monoclinic chromium thiophosphate [C2/m], FM state / optB88-vdW / magnetization M: 0.50 μB per atom
orthorhombic ZrTi<sub>2</sub>VSi<sub>4</sub> [Pmmm], pressure: 3 GPa / PET-OMAD-S (machine-learned potential) / volume: 14.3 Å³ per atom
cubic GaInSb<sub>2</sub> [F-43m] / PBEsol / total energy with respect to the P-4m2-ordered phase: 6.153 meV per atom
L12 Pt3Zn [Pm-3m] / r2SCAN / C44: 100.2 GPa / Poisson's ratio from the Hill-averaged bulk and shear moduli: 0.356 / longitudinal wave velocity of the polycrystalline aggregate: 4.284 km/s / v<sub>t</sub> (polycrystal): 2.028 km/s / elastic-constant Debye temperature T<sub>D</sub>: 276.8 K
trigonal RuCoPtSi<sub>6</sub> [P3m1] / PET-OMat-S (machine-learned potential) / Hill shear modulus: 38.55 GPa / Hill Young's modulus E<sub>H</sub>: 106.9 GPa / C11: 203.6 GPa / C12: 115.3 GPa / C13: 144.1 GPa / C33: 198.4 GPa
Ba2BiTaO6 [C2/m] / revTPSS (remark: doubtful: it includes the strain energy of another functional's geometry) / energy difference ΔE with respect to the Fm-3m phase: -16.36 meV per atom
monoclinic Mg<sub>2</sub>GeSiN<sub>4</sub> [Pc] / mBJ / electron band mass: 0.35 m0
TiMoSi2 [Pmc21] / optB88-vdW / density of states within about 0.2 eV of the Fermi energy: 0.804 states/eV per atom
orthorhombic AgFeMnO<sub>4</sub> [Imma] / PET-OMat-S (machine-learned potential) (remark: not the ground state) / volume: 12.0 Å³ per atom
zinc-blende niobium mononitride / PBE (remark: doubtful: it includes the strain energy of another functional's geometry) / energy relative to the rock-salt phase: 241.8 meV per atom
MoC2 [P6222] / r2SCAN (remark: without LO-TO splitting) / highest Γ-point phonon frequency: 688 cm-1
La2RuTiO6 [Fm-3m] / SevenNet-l3i5 (machine-learned potential) / volume: 12.5 Å³ per atom
rhombohedral RuPt [R-3m], +1% isotropic strain within the (0001) plane / r2SCAN / minimum optical phonon frequency ω<sub>min</sub> at the Γ point (imaginary modes negative): 116.6 cm-1
monoclinic NiAg<sub>2</sub>Hg [C2/m], +0.8% isotropic strain within the (100) plane / PBE / a-axis lattice constant: 9.906 Å / lattice parameter b: 3.008 Å / unit-cell parameter c: 4.778 Å / mass density: 11.54 g cm⁻³ / average nearest-neighbour interatomic distance: 2.745 Å / shortest Hg–neighbor distance in the first coordination shell: 2.823 Å
vacancy-ordered double perovskite Cs₂PdI₆, uniaxially strained by +2% along [110], zero transverse strain / HSE06 / computed E<sub>g</sub> (direct): 0.576 eV
hexagonal LiZn<sub>2</sub> [P6/mmm] / PBEsol / a-axis lattice constant: 4.346 Å / unit-cell parameter c: 2.634 Å / mass density: 5.307 g cm⁻³ / average nearest-neighbour interatomic distance: 2.551 Å
rock-salt CaSe [Fm-3m], +2.4% uniaxial strain along [111] / PET-MAD-S 1.6 (machine-learned potential) / E<sub>strain</sub>: 3.419 meV per atom / σ (uniaxial, tension positive): 1.764 GPa
Al3GaP4 [P-43m], +0.75% uniaxial strain along [001] / PET-OMat-S (machine-learned potential) / volume: 20.9 Å³ per atom
Mg3S2Se [P3m1] / GW (G₀W₀@PBE) / computed E<sub>g</sub> (direct): 4.503 eV
monoclinic MgCd<sub>2</sub>ZnS<sub>4</sub> [Pm], +2.4% isotropic strain within the (001) plane / r2SCAN+D4 / volume: 23.5 Å³ per atom
rhombohedral Ba<sub>2</sub>Au<sub>3</sub>Bi<sub>3</sub>O<sub>8</sub> [R32] / PBE / formation energy: -1.00 eV/atom
orthorhombic Co<sub>4</sub>HfZrSi<sub>4</sub> [Cmmm], under +5.4% shear between [010] and [100] / PBEsol / average nearest-neighbour interatomic distance: 2.318 Å / shortest Si–neighbor distance in the first coordination shell: 2.200 Å / maximum first-shell bond length around silicon: 2.334 Å
ZrMoTi2O8 [C222] / PBE / mass density: 4.453 g cm⁻³ / average nearest-neighbour interatomic distance: 1.996 Å / a-axis lattice constant: 5.547 Å / lattice parameter b: 9.970 Å / unit-cell parameter c: 5.542 Å / mean distance between the molybdenum site and the 6 closest atoms: 2.003 Å
trigonal InGa<sub>3</sub>Se<sub>2</sub>S<sub>2</sub> [P3m1], +1% axial strain in the [11-20] direction / LDA / computed E<sub>g</sub> (direct): 0.543 eV
orthorhombic Ge<sub>2</sub>N<sub>2</sub>O [Cmc2<sub>1</sub>], -1% isotropic strain within the (100) plane / PET-MAD-S 1.6 (machine-learned potential) / volume: 13.5 Å³ per atom; vs experiment: unstrained Ge2N2O (Cmc21): volume 13.68 Å³/atom (diffraction)
tetragonal yttrium nickel borocarbide [I4/mmm] / PBEsol / formation energy: -0.56 eV/atom
Fe3Co2 [P4/mmm] / PBE / magnetization M: 2.30 μB per atom
Cs2BrI [P4/mmm] / r2SCAN / electron band mass: 0.32 m0
Ga2AlPAs2 [Imm2] / PET-OMat-S (machine-learned potential) / volume: 22.7 Å³ per atom
CaPb2Zr3O9 [P4mm] / MACE-MPA-0+D3(BJ) (machine-learned potential) (remark: without LO-TO splitting) / highest Γ-point phonon frequency: 791 cm-1
tetragonal BaCaHf<sub>2</sub>O<sub>6</sub> [P4/mmm] / HSE06 / computed E<sub>g</sub> (direct): 5.572 eV
trigonal YLuO<sub>3</sub> [P3m1], -1% isotropic strain within the (0001) plane / r2SCAN / a-axis lattice constant: 3.583 Å / unit-cell parameter c: 17.60 Å / mass density: 7.941 g cm⁻³ / average nearest-neighbour interatomic distance: 2.233 Å / shortest O–neighbor distance in the first coordination shell: 2.150 Å / maximum first-shell bond length around oxygen: 2.552 Å